Formula, Space group, Case, Theory, Volume per atom [Å³ per atom], experimental value
MoTaN, No. 129, -, r2SCAN, 12.7, volume 12.34 Å³/atom (diffraction)
TiNbCr4, F-43m, -, MACE-MPA-0 (machine-learned potential), 13.8, -
Ti4CSb2P, P-3m1, -, PET-OMat-S (machine-learned potential), 16.5, -
AlB3N4, No. 6, -1% [001] uniaxial strain, GFN1-xTB (tight binding), 8.0, -
SrMgCu2Ge2, No. 164, -, r2SCAN, 19.0, -
Al5N3P2, No. 166, -, optPBE-vdW, 11.2, -
KMg4Sb3, No. 123, -, PET-MAD-S 1.6+D3(BJ) (machine-learned potential), 29.4, -
Ba5Bi2O2, No. 123, -, PBEsol, 33.1, -